Calculated properties

Experimentally, unstrained GeO2 (hexagonal, quartz type, P3121) has a band gap of 6.6 eV. When alpha-quartz GeO2 (space group P3121) (+6.75% shear strain between [1-100] and [11-20]) is calculated with M05, the computed band gap is 6.45 eV. We ran HSE06+D3(BJ) on TiVI6 (space group P-31m) (on the lattice of ZrVI6) and found that its computed band gap is 1.05 eV. When AlMgCu₆ (space group Fm3̄m) is calculated with HISS+SOC, the computed band gap is 0.00 eV. When TlYSSe (space group P6̄m2) ([0001] axis strained by -3.6%, remaining dimensions unchanged) is calculated with LC-ωPBE, the computed band gap is 5.87 eV. We ran HISS+SOC on tetragonal zirconium oxysulfide and found that its computed band gap is 2.02 eV. We ran HSE06 on Cu₂LiCsBr₄ (space group I222) (uniaxial strain ε = -1% along [100]) and found that its computed band gap is 3.73 eV. When V2W3C2N3 (space group P-6m2) is calculated with SCAN, the computed band gap is 0.00 eV. When Al₂CuMo₃ (space group P2/m) is calculated with HSE06, the computed band gap is 0.00 eV. When WPt3 (space group Pm-3m) (on the lattice of WNi3) is calculated with HSE06, the computed band gap is 0.00 eV. When BiCu₂LaO₂Se₂ (space group P4mm) (under biaxial strain of +1% in the (100) plane) is calculated with HSE06, the computed band gap is 0.92 eV. We ran LDA on AuBaSi (space group P6₃/mmc) and found that its computed band gap is 0.00 eV. We ran r2SCAN on Zr₂N₂Se (space group P6₃/mmc) (under biaxial strain of -0.5% in the (0001) plane) and found that its computed band gap is 0.67 eV. We ran PBEsol+SOC on RuCuAg₂ (space group P4mm) and found that its computed band gap is 0.00 eV. In the lab, unstrained ZnSnAs2 (I-42d) shows a band gap of 0.59 eV (single crystal). We ran GW (G0W0@HSE06) on chalcopyrite zinc tin arsenide (under biaxial strain of +1% in the (001) plane) and found that its computed band gap is 0.65 eV. When GaIrV (space group I4mm) is calculated with HSE03, the computed band gap is 0.00 eV. When Al₂La₆O (space group Fm3̄m) (uniaxial strain ε = +0.75% along [110]) is calculated with HISS, the computed band gap is 0.00 eV. We ran SCAN0 on SnHfS₄ (space group P3m1) (uniaxial strain ε = +4.5% along [11̄00]) and found that its computed band gap is 2.76 eV. When NiAs-type titanium arsenide (space group P6₃/mmc) ([112̄0], [11̄00] shear strain component = +4.5%) is calculated with r2SCAN, the computed band gap is 0.00 eV. When Sc3Ti3Ru2Al4 (space group I4/mmm) is calculated with optB86b-vdW, the computed band gap is 0.00 eV. We ran GW (G0W0@HSE06) on defect zinc-blende Si₃P₄ and found that its computed band gap is 1.22 eV. When Hf₃N₂ (space group C2/m) is calculated with SCAN+rVV10, the computed band gap is 0.00 eV. When AlBa₃O₄F (space group I4/mcm) is calculated with PBEsol, the computed band gap is 4.00 eV. When Tl4ICl3 (space group Cm) is calculated with DD-RSH-CAM, the computed band gap is 3.16 eV. We ran HSE06 on B₂NP (space group Pmc2₁) (under biaxial strain of +3.6% in the (001) plane) and found that its computed band gap is 1.82 eV. In experiments on unstrained Si (BC8, Ia-3), the band gap is 0.03 eV (direct). When BC8 silicon (under biaxial strain of -2% in the (001) plane) is calculated with r2SCAN, the computed band gap is 0.00 eV. We ran LDA (VWN) on Au₅Pt (space group C2/m) (under 12 GPa) and found that its computed band gap is 0.00 eV. We ran LDA on MgNiSb (space group F-43m) (on the lattice of InNiSb) and found that its computed band gap is 0.00 eV. We ran r2SCAN+D4 on Ca₂AsN₃ (space group Cmc2₁) and found that its computed band gap is 3.05 eV. We ran HISS on PdTa (space group P4/nmm) (uniaxial strain ε = -1.6% along [100]) and found that its computed band gap is 0.00 eV. We ran r2SCAN on In4GaP4As (space group Imm2) and found that its computed band gap is 0.88 eV. We ran optB88-vdW on InCu₂ (space group Cmcm) and found that its computed band gap is 0.00 eV. As measured, FeB (Pnma) has a band gap of 0 eV (a metal, no gap). We ran PBEsol+SOC on beta-FeB (space group Pnma) and found that its computed band gap is 0.00 eV.